ZnHg4SeTe4 in R3m, No. 160, ε_[0001] = -0.5%, uniaxial / DFT (PBEsol) / V/N 32 A^3/atom
SnPb3Se2Te2 in P4/mmm, No. 123, ε_[110] = -1.5%, uniaxial / GFN1-xTB (tight binding) / V/N 27 A^3/atom
CuInBr4 in I-4 / hybrid DFT (HSE06) (remark: doubtful: two programs disagree under PBEsol) / V/N 35 A^3/atom
PbSi4C in P3m1, No. 156 / rev-vdW-DF2 / V/N 19 A^3/atom
AlMgAg2Sc4 in R-3m, No. 166 / DFT (r2SCAN) / V/N 21 A^3/atom
ReNb2ZrS8 in P3m1, No. 156 / GFN1-xTB (tight binding) (remark: doubtful: it relaxed to a cell whose proportions differ from the given one's by over 8%) / V/N 18 A^3/atom
LiH3N3C3Se3Cl in R3m, No. 160, pressure: 2 GPa / PET-OMat-S+D3(BJ) (machine-learned potential) / V/N 16 A^3/atom
Au2NiSn in R3m / hybrid DFT (HSE06) / V/N 18 A^3/atom
BiInNaCs in R3m, No. 160 / PET-OMAD-S (machine-learned potential) / V/N 41 A^3/atom
V5AgC2 in Immm / DFT (PBEsol) / V/N 11 A^3/atom
hexagonal LiO in P63/mmc, started as P63/mmc / DFT (PBEsol) / V/N 8 A^3/atom; vs experimental value: volume 8.37 Å³/atom (diffraction)
Sn2FeBa3O9 in P-3m1, No. 164, ε_[11-20] = -1.6%, uniaxial / DFT (r2SCAN) / V/N 13 A^3/atom
AlFeNi2C in P4/mmm / PET-OMat-S (machine-learned potential) / V/N 11 A^3/atom
CdGeTeO6 in P312, No. 149 / DFT (PBEsol) / V/N 12 A^3/atom
AlMo2N in P6_3/mmc, No. 194 / DFT (r2SCAN) / V/N 13 A^3/atom
Au2PbGa2 in P63/mmc / hybrid DFT (HSE06) / V/N 22 A^3/atom